{"compound": "Pb₃MgNb₂O₉", "space_group": "P3̄m1, #164", "method": "LDA (VWN)", "calculated lowest direct bandgap [eV]": 2.542, "expt.": "Pb3MgNb2O9 (alloy, Pm-3m): band gap = 3.41 eV (spectroscopic ellipsometry)"}
{"compound": "MgS2", "space_group": "R-3m", "system": "+4.5% shear strain between [0001] and [1-100]", "method": "GW (G₀W₀@PBE)", "calculated lowest direct bandgap [eV]": 2.459}
{"compound": "AgLuO₂", "space_group": "R3̄m, #166", "method": "PBE0@PBE", "calculated lowest direct bandgap [eV]": 4.196}
{"compound": "ordered Hf₀.₂₅Ti₀.₇₅O₂", "space_group": "P4̄m2, #115", "system": "shear strain of +4.5% between the [110] and [001] directions", "method": "PBEsol", "remark": "doubtful: the cells may differ in a second way, such as a distortion that only some of them made, so their differences needn't come from the stated change", "calculated lowest direct bandgap [eV]": 2.346}
{"compound": "InGa3S4", "space_group": "P3m1", "method": "HSE06@PBE", "calculated lowest direct bandgap [eV]": 1.969}
{"compound": "AsI₃", "space_group": "P6₃, #173", "method": "HSE06@PBE", "calculated lowest direct bandgap [eV]": 2.765}
{"compound": "KAl₂TaO₆", "space_group": "P4mm, #99", "method": "HSEsol", "calculated lowest direct bandgap [eV]": 2.095}
{"compound": "InGa₂Sb₂As", "space_group": "P3m1, #156", "system": "at 6 gigapascals", "method": "HSE06@PBE", "calculated lowest direct bandgap [eV]": 0.907}
{"compound": "Ba₂ZnTeO₆", "space_group": "Fm3̄m, #225", "system": "(001) plane strained biaxially by -1%", "method": "BLYP", "calculated lowest direct bandgap [eV]": 0.730}
{"compound": "3R-WSe₂", "space_group": "R3m, #160", "method": "HSEsol", "calculated lowest direct bandgap [eV]": 1.918, "expt.": "WSe2 (P63/mmc): smallest direct gap = 1.62 eV (300 K, piezoreflectance)"}
{"compound": "SnGeBi₂Te₅", "space_group": "R3m, #160", "method": "vdW-DF-cx", "remark": "doubtful: the gap is so narrow that the bands may be crossed or inverted", "calculated lowest direct bandgap [eV]": 0.130}
{"compound": "ordered Cd₀.₅Zn₀.₅In₂O₄", "space_group": "F4̄3m, #216", "system": "at 20 gigapascals", "method": "r²SCAN", "calculated lowest direct bandgap [eV]": 2.190}